Simulation summary

At the HSE level, Sc2S [P63mc] shows a theoretical band gap of 0.00 eV.
According to LDA, Ba6Re2N6O [R-3] has a magnetization M of 0.00 Bohr magnetons per atom.
According to LDA, Ag2ZnF4 [I4/mmm] has a V/N of 12.9 Å^3/atom.
At the HSE level, MgGeTe2 [P4/mmm] shows a V/N of 26.2 Å^3/atom.
According to HSE06+D3, C8H12N4 [P-1] (uniaxial strain ∥ [001]: -2.4%) has a unit-cell edge length a of 5.341 angstrom, a unit-cell parameter b of 6.117 angstrom, a lattice parameter c of 7.313 angstrom, a crystal density of 1.216 g/cm³, an average nearest-neighbour interatomic distance of 1.143 angstrom and a d_min(C–first shell) of 1.088 angstrom. As measured, C8H12N4 (P-1) has a = 5.422, b = 6.157, c = 7.628 Å (183 K, X-ray diffraction, on the paper's own axes).
According to GFN1-xTB (tight binding), Ga2AlP3 [Cm] (under biaxial strain of -1% in the (010) plane) has an energy difference ΔE with respect to the unstrained lattice of 1.972 meV/atom and a half-trace of the in-plane stress tensor (compression negative) of -1.446 GPa.
According to GGA-PBEsol, Ba6Mn2N6O [R-3] has an E_f of -1.04 eV atom⁻¹.
At the GW (G0W0@r2SCAN) level, ScSb3Se4Te2 [Cm] (uniaxial strain ∥ [010]: -1%) shows a theoretical band gap of 1.00 eV.
At the PET-OMAD-S (machine-learned potential) level, Sc2Y2GaAs5 [R-3m] shows a C11 of 116.2 GPa, a C12 of 66.95 GPa, a C13 of 56.90 GPa, a C33 of 123.9 GPa and a C44 of 0.75 GPa.
According to HSE, Ba2CuAgSb2 [P-6m2] has a V/N of 30.8 Å^3/atom.
At the r²SCAN level, As2S2Se [Pnnm] shows a Θ_D (elastic) of 290.4 K.
At the M06-2X level, BaSrTi2Sn4O12 [I4mm] (+2% biaxial strain parallel to (001), zero out-of-plane strain) shows a theoretical band gap of 5.31 eV.
According to HISS, UAs2 [P4/nmm] has a theoretical band gap of 0.00 eV. When it is measured, the band gap is 0 eV (a metal, no gap).
At the DD-RSH-CAM level, NaMnAsO4 [I-4] (moments aligned in the same direction) shows a theoretical band gap of 5.98 eV.
At the r²SCAN level, Mo3IrPtAl3 [R3] shows a density of states within about 0.4 eV of the Fermi energy of 0.769 states/eV per atom.
According to LDA, PbHg3S2Se2 [Fmm2] has an electron effective mass of 0.23 m0.